## beta-beryllium oxide
DFT-PBEsol results
a-axis length: 4.611 Å
length of lattice vector c: 2.690 Å
calculated density: 2.905 g/cm3
mean distance to the closest neighbouring atom: 1.618 Å
d_min(Be–first shell): 1.618 Å
maximum first-shell Be–neighbour separation r_max: 1.671 Å
experiment: a = 4.75, c = 2.74 Å (β, high-temperature phase, prepared at 2100 C, X-ray diffraction), density = 2.69 g/cm³ (β, tetragonal, theoretical density, high-temperature phase)

## zinc-blende ZnS (space group F-43m), +1.5% uniaxial strain along [111]
DFT-PBE results
volume per atom: 20 A^3/atom
experiment: unstrained ZnS (F-43m): volume = 19.09 Å³/atom (diffraction)

## ordered Mg0.5Zn0.5O (space group R-3m), +3% biaxial strain parallel to (0001)
DFT-PBEsol results
G_Hill: 70.16 GPa
isotropic Young's modulus in the Voigt–Reuss–Hill (VRH) scheme: 181.1 GPa
second-order elastic constant C11: 261.9 GPa
second-order elastic constant C12: 85.40 GPa
second-order elastic constant C13: 82.67 GPa

## rock-salt barium selenide (space group Fm-3m), at a pressure of 3 GPa
HSE06@PBE results
calculated band gap: 2.6 eV
experiment: BaSe (Fm-3m) at ambient pressure: band gap = 3.58 eV

## In2AlAs3 (space group Imm2), on the lattice of In2AlP3
DFT-PBEsol results
mean distance to the closest neighbouring atom: 2.427 Å
mean distance between the arsenic site and the 4 closest atoms: 2.486 Å

## B2 rhodium aluminide (space group Pm-3m)
DFT-PBEsol results
bulk resistivity at room temperature: 4 μΩ·cm

## B3 beryllium sulfide
PBE0 results
calculated lowest direct bandgap: 7.561 eV

## CrB-type vanadium monoboride
DFT-PBEsol results
electron-phonon coupling parameter: 0.185
electron mean free path (EMFP) at 300 K: 15.41 nm

## zinc silicon nitride (space group R3m), +4.5% biaxial strain parallel to (11-20)
PBEsol on HSE06 bands + spin-orbit coupling results
directionally averaged electron mobility at 300 K: 444.3 cm² V⁻¹ s⁻¹
average in-plane electron mobility at 300 K (strain plane): 395.0 cm² V⁻¹ s⁻¹
electron mobility μ⊥ (perpendicular to the strained plane, T = 300 K): 542.8 cm² V⁻¹ s⁻¹
direction-averaged hole drift mobility at 300 K: 36.19 cm² V⁻¹ s⁻¹
hole mobility at 300 K averaged over directions in the strained plane: 11.65 cm² V⁻¹ s⁻¹
300 K hole mobility in the direction normal to the strained plane: 85.26 cm² V⁻¹ s⁻¹

## cubic tin telluride, at a pressure of 6 GPa
DFT-PBE results
remark: doubtful
Grüneisen parameter at 300 K: 1.570

## B19 WIr
PET-OMAD-S (machine-learned potential) results
G_Hill: 165.2 GPa
isotropic Young's modulus in the Voigt–Reuss–Hill (VRH) scheme: 425.3 GPa
polycrystalline Poisson's ratio ν (Hill average): 0.287
polycrystalline P-wave velocity: 5.110 km/s
polycrystalline transverse sound velocity: 2.791 km/s
Debye temperature (elastic): 378.1 K

## TaRuSb (space group F-43m)
DFT-PBEsol results
volume per atom: 19 A^3/atom

## fcc La (space group Fm-3m), -1% biaxial strain in the (001) plane
DFT-PBE results
volume per atom: 36 A^3/atom
experiment: unstrained La (Fm-3m): volume = 37.13 Å³/atom (diffraction)

## rock-salt lanthanum monosulfide (space group Fm-3m), -2% biaxial strain parallel to (001)
optB88-vdW results
volume per atom: 25 A^3/atom
experiment: unstrained LaS (Fm-3m): volume = 24.24 Å³/atom (diffraction)

## CaCu5 (space group P6/mmm), same cell size and shape as CaPd5
DFT-PBEsol results
phonon-limited in-plane resistivity ρab at 300 K: 14.14 μΩ·cm
electron-phonon coupling parameter: 0.380
electron mean free path (EMFP) at 300 K: 9.874 nm

## Ruddlesden-Popper Sr2TiO4 (space group I4/mmm), -1% biaxial strain in the (001) plane
DFT-r2SCAN results
volume per atom: 13 A^3/atom
experiment: unstrained Sr2TiO4 (I4/mmm): volume = 13.58 Å³/atom (diffraction)

## fluorite-type LaH2 (space group Fm-3m), at 10 GPa
DFT-PBE results
DOS within ~0.2 eV of EF: 0.286 states/eV per atom
average Fermi velocity: 5.523 10⁵ m/s

## B2 CoAl (space group Pm-3m), +1.5% biaxial strain in the (111) plane
DFT-PBEsol results
bulk resistivity at room temperature: 4 μΩ·cm
experiment: unstrained CoAl (Pm-3m): resistivity = 14 μΩ cm (295 K)

## IrRhAg2 (space group P3m1)
DFT-r2SCAN results
DOS within ~0.2 eV of EF: 0.857 states/eV per atom
average Fermi velocity: 4.105 10⁵ m/s
G_Hill: 66.63 GPa
isotropic Young's modulus in the Voigt–Reuss–Hill (VRH) scheme: 177.8 GPa
second-order elastic constant C11: 329.9 GPa
second-order elastic constant C12: 139.6 GPa

## Na2O (space group Fm-3m)
DFT-r2SCAN results
calculated band gap: 2.7 eV

## K2NaInF6 (space group Fm-3m)
DFT-PBEsol results
volume per atom: 16 A^3/atom

## wurtzite silicon carbide
DFT (LDA) results
calculated lowest direct bandgap: 3.986 eV
experiment: SiC (cubic, F-43m): smallest direct gap = 6.0 eV (300 K)

## GaBP2 (space group P3m1), +3.6% biaxial strain parallel to (0001)
DFT (LDA) results
volume per atom: 16 A^3/atom

## ordered Sn0.75Ge0.25O2 (space group Immm)
DFT-PBE results
enthalpy of mixing ΔH_mix from the P42/mnm end members SnO2 and GeO2: 29.18 meV per atom

## diplatinum silicide (space group I4/mmm)
DFT-PBEsol results
a-axis length: 3.930 Å
length of lattice vector c: 5.943 Å
calculated density: 15.13 g/cm3
mean distance to the closest neighbouring atom: 2.464 Å
experiment: a = 3.933, c = 5.91 Å (tetragonal), density = 15.196 g/cm³ (α, ZrH2 type, at 34 at.% Si, X-ray density)

## rock-salt tantalum carbide (space group Fm-3m)
DFT-PBEsol results
a-axis length: 4.440 Å
calculated density: 14.64 g/cm3
mean distance to the closest neighbouring atom: 2.220 Å
d_min(Ta–first shell): 2.220 Å
maximum first-shell Ta–neighbour separation r_max: 2.220 Å
experiment: a = 4.454 Å (NaCl type, powder, 300 K, X-ray diffraction), density = 14.5 g/cm³ (cubic, 293 K)

## cubic strontium fluoride
r2SCAN+rVV10 results
lowest q = 0 optical phonon frequency ν_opt (minus sign if imaginary): 232.5 cm-1

## L12 scandium trialuminide, +1.6% biaxial strain parallel to (111)
DFT-r2SCAN results
basal-plane ρλ: 13.24 10⁻¹⁶ Ω m²
ρλ figure of merit for c-axis transport: 13.50 10⁻¹⁶ Ω m²
total energy per atom referenced to zero strain: 5.672 meV per atom
average in-plane stress (tensile positive): 3.289 GPa

## RuIrCuAl (space group P4mm)
PET-OMat-S (machine-learned potential) results
bulk modulus B0: 196 GPa

## PdCuSn2 (space group P-3m1)
MACE-MPA-0 (machine-learned potential) results
lowest q = 0 optical phonon frequency ν_opt (minus sign if imaginary): 103.7 cm-1

## NaCl-type indium monotelluride
vdW-DF-C09 results
DOS within ~0.2 eV of EF: 0.472 states/eV per atom
average Fermi velocity: 9.803 10⁵ m/s

## TaNbMo (space group P3m1)
DFT-PBEsol results
bulk resistivity at room temperature: 10 μΩ·cm